Calculated properties

Calculations on Ta<sub>3</sub>Nb<sub>4</sub> in I4/mmm, tetragonal with DFT-HSE06 yield an atomic volume of 17.9 Å3/atom.

With PET-MAD-S 1.6 (machine-learned potential), we obtain for Li<sub>2</sub>RaSiS<sub>4</sub> in I-42m, tetragonal an atomic volume of 23.4 Å3/atom.

With DFT-PBEsol, we obtain for zinc-blende InP in F-43m an atomic volume of 25.4 Å3/atom. In the lab, it shows a volume of 25.41 Å³/atom (diffraction).

Calculations on CdZnO2 in P-4m2 with r2SCAN+rVV10 yield an atomic volume of 13.7 Å3/atom.

Calculations on C40 WSi<sub>2</sub> ((10-10) plane strained biaxially by +1%) with DFT-PBEsol yield an atomic volume of 13.5 Å3/atom. Experimentally, unstrained WSi2 (I4/mmm) has a volume of 13.48 Å³/atom (diffraction).

With DFT-r2SCAN, we obtain for BaNiCu2 in R-3m an atomic volume of 20.6 Å3/atom.

Calculations on TiNiSb in P4/nmm with HISS+SOC yield an atomic volume of 16.2 Å3/atom. In experiments on TiNiSb (F-43m), the volume is 16.92 Å³/atom (diffraction).

With DFT-PBEsol, we obtain for Ba<sub>3</sub>PbSn<sub>2</sub>O<sub>9</sub> in P-3m1, trigonal an atomic volume of 14.5 Å3/atom.

Calculations on Zr<sub>2</sub>InMg in P4/mmm, tetragonal with PET-OMAD-S (machine-learned potential) yield an atomic volume of 21.4 Å3/atom.

Calculations on CaMgGe in P4/nmm, tetragonal with MACE-MPA-0 (machine-learned potential) yield an atomic volume of 23.7 Å3/atom.

With MACE-MPA-0 (machine-learned potential), we obtain for Pb<sub>6</sub>CdSTe<sub>6</sub> in R3m, rhombohedral ((0001) plane strained biaxially by +1.5%) an atomic volume of 33.7 Å3/atom.

Calculations on Zr<sub>3</sub>SSe<sub>5</sub> in P3m1, trigonal ((0001) plane strained biaxially by +1%) with rVV10 yield an atomic volume of 25.9 Å3/atom.